Computed values

| formula | space group | system | functional | remark | result | experiment |
|---|---|---|---|---|---|---|
| Be3Cd3S5Se | P3m1 | - | HSE | - | computed band gap 2.40 eV | - |
| B1 HfN | - | +5.4% shear deformation between [110] and [001] | PET-OMAD-S (machine-learned potential) | - | strain energy per atom 11.73 meV/atom; shear stress σ<sub>s</sub> 5.621 GPa | - |
| chalcopyrite ZnSiN<sub>2</sub> | - | (110) in-plane biaxial strain of +1% | GGA-PBEsol | - | computed band gap 3.16 eV | - |
| Pd1 Sb1 Sr1 | P-6m2 | - | HSE | - | Debye characteristic temperature from elastic data 181.5 K | - |
| C5H3ClN2O2 | P1 | at 4 GPa | optB88-vdW | - | volume per atom 9.5 Å³/atom | C5H3ClN2O2 (P1) at ambient pressure: volume 11.50 Å³/atom (100 K, diffraction) |
| Ca2 Cs1 O5 Ta1 | Immm | - | MACE-MPA-0 (machine-learned potential) | without LO-TO splitting | top zone-centre optical mode 686 cm-1 | - |
| CuAl | P2/m | - | rev-vdW-DF2 | - | volume per atom 13.5 Å³/atom | CuAl (C2/m): volume 14.03 Å³/atom (diffraction) |
| Ir1 Li1 Te2 | P-3m1 | +6.75% shear deformation between [11-20] and [1-100] | LDA | - | lowest Γ-point phonon frequency excluding acoustic modes (imaginary reported as negative) 142.4 cm-1 | - |
| Au1 Ta4 | I4/m | (110) in-plane biaxial strain of +2% | EAM (force field) | - | lowest Γ-point phonon frequency excluding acoustic modes (imaginary reported as negative) 83.77 cm-1 | - |
| Al1 Be1 In1 Te4 | I-4 | - | mTASK | - | m<sub>e</sub>* 0.27 m0 | - |
| CsRbK2Cd4As4 | C2/m | - | HSE | - | volume per atom 32.3 Å³/atom | - |
| Bi1 Ca1 Mg1 | I4/mmm | - | optB86b-vdW | - | volume per atom 27.8 Å³/atom | - |
| Sn2Ge5C | Cmm2 | - | r²SCAN | - | crystallographic density D<sub>x</sub> 5.678 g/cc; ⟨d<sub>NN</sub>⟩ 2.297 angstrom; a 7.903 angstrom; b 7.999 angstrom; lattice constant c 5.668 angstrom; mean nearest-neighbour distance of Ge 2.334 angstrom | - |
| CsKAgSb | P21/m | - | vdW-DF-cx | - | computed band gap 1.14 eV | - |
| B12 C1 Si1 | R3m | - | r²SCAN | - | average DOS within approximately ±0.4 eV of the Fermi level 0.191 states/eV per atom; maximum phonon frequency at Γ (simulation cell) 1090 cm-1 | - |
| Rh2AgIn | P4/mmm | on the lattice of Rh2ZnIn | GGA-PBEsol | - | average DOS within approximately ±0.2 eV of the Fermi level 1.061 states/eV per atom; ⟨v<sub>F</sub>⟩ 3.129 10⁵ m/s | - |
| Au1 Cu1 Rb2 Se2 | C2/m | - | LDA | - | m<sub>e</sub>* 0.34 m0 | - |
| MnSeF | P3m1 | - | rVV10 | - | elastic modulus C<sub>12</sub> 56.36 GPa; elastic modulus C<sub>13</sub> 18.81 GPa; elastic modulus C<sub>33</sub> 33.98 GPa; elastic modulus C<sub>44</sub> 4.78 GPa; maximum local spin moment 3.787 μ_B; ν<sub>H</sub> 0.377 | - |
| Bi6 Ca4 O13 | Amm2 | - | r²SCAN | - | hole effective mass (harmonic mean over directions) 1.169 m0 | - |
| Al5 Rh4 Ru1 | P4/mmm | - | SOGGA | - | formation enthalpy -1.01 eV/atom | - |
| Ag3 Au1 Te2 | R32 | - | r²SCAN | - | crystallographic density D<sub>x</sub> 7.382 g/cc; ⟨d<sub>NN</sub>⟩ 2.648 angstrom; a 8.165 angstrom; lattice constant c 9.068 angstrom; average distance from the Te site to its 4 nearest neighbors 2.681 angstrom | Ag3 Au1 Te2 (petzite, I4132): density 9.1 g/cm³ |
| LaHgHfAs3 | P21/m | - | r²SCAN+D3(BJ) | - | formation enthalpy -0.96 eV/atom | - |
| BaRu2AsP | I4mm | - | r²SCAN | - | crystallographic density D<sub>x</sub> 7.148 g/cc; ⟨d<sub>NN</sub>⟩ 2.559 angstrom; a 4.090 angstrom; lattice constant c 12.37 angstrom; average distance from the Ru site to its 4 nearest neighbors 2.365 angstrom | - |
| As4 Cd1 Ga2 Sn1 | I-42m | - | PET-MAD-S 1.6 (machine-learned potential) | - | lowest Γ-point phonon frequency excluding acoustic modes (imaginary reported as negative) 61.09 cm-1; average κ<sub>L</sub> at 300 K 11.75 W/(m·K); lattice thermal conductivity κ<sub>⊥</sub> (normal to c) at 300 K 12.13 W/(m·K); lattice thermal conductivity in the c direction at 300 K 10.99 W/(m·K); Tr(κ<sub>L</sub>)/3 at 300 K with zero isotopic mass variance 11.97 W/(m·K) | - |